Computed values

Mg2Si2PSbAs2 (space group C2) | DFT (LDA) | mean atomic volume 23.7 Å3/atom
YScIn2N4 (space group C2/m), -1.2% biaxial strain in the (001) plane | MACE-MPA-0 (machine-learned potential) | mean atomic volume 12.9 Å3/atom
monoclinic CdZnHg2SeTe3 (space group #8) | optB88-vdW | mean atomic volume 33.7 Å3/atom
monoclinic Ba3RaPd2O6 (space group #5) | r2SCAN+rVV10 | mean atomic volume 17.6 Å3/atom
L21 NbRu2Ga | DFT (r2SCAN) | mean atomic volume 14.6 Å3/atom
orthorhombic VW (space group #65) | SCAN | mean atomic volume 14.4 Å3/atom
orthorhombic SrCaAuAg (space group #38) | DFT (PBEsol) | mean atomic volume 27.2 Å3/atom
cubic Sc2CdGa (space group #225) | DFT (LDA) | mean atomic volume 18.9 Å3/atom
tetragonal HfNb2CN2 (space group #107) | DFT (r2SCAN) | mean atomic volume 11.3 Å3/atom
rutile SnO2, under 5 GPa | PET-OMat-S (machine-learned potential) | mean atomic volume 12.3 Å3/atom [measured: SnO2 (P42/mnm) at ambient pressure: volume = 11.92 Å³/atom (diffraction)]
orthorhombic KSnH (space group #40), -2% isotropic strain within the (001) plane | DFT (LDA) | mean atomic volume 24.5 Å3/atom
rhombohedral Al4TeSeS2 (space group #160), under 2 GPa | rVV10 | mean atomic volume 24.1 Å3/atom
orthorhombic Al2Ga2PAsSb2 (space group #38) | DFT (r2SCAN) | mean atomic volume 25.2 Å3/atom
rhombohedral MgSnSe2 (space group #166) | BEEF-vdW | mean atomic volume 25.2 Å3/atom
rhombohedral K2TlAsCl6 (space group #146) | r2SCAN+D4 | mean atomic volume 30.9 Å3/atom
orthorhombic YHSe2 (space group #31) | rVV10 | mean atomic volume 24.5 Å3/atom
rhombohedral In4GaAsSb4 (space group #160), under 6 GPa | PET-OMat-S (machine-learned potential) | mean atomic volume 30.2 Å3/atom
orthorhombic InGa2Sb3 (space group #21) | DFT (PBEsol) | mean atomic volume 30.5 Å3/atom
BaAgO2 (space group P4/mmm) | BEEF-vdW | mean atomic volume 17.6 Å3/atom
cubic MnRuNiAl (space group #216) | DFT (PBEsol) | mean atomic volume 12.4 Å3/atom
HfS2Cl2 (space group P-1) | r2SCAN+D3(BJ) | mean atomic volume 23.4 Å3/atom
rhombohedral Mg2HgZn2Te5 (space group #160), under 0.5 GPa | PBEsol+D3(BJ) | mean atomic volume 29.9 Å3/atom
orthorhombic Tl4O4Cl2IBr (space group #42) | DFT (LDA) | mean atomic volume 22.1 Å3/atom
InHf2Ti (space group P4/mmm) | mBEEF | mean atomic volume 20.2 Å3/atom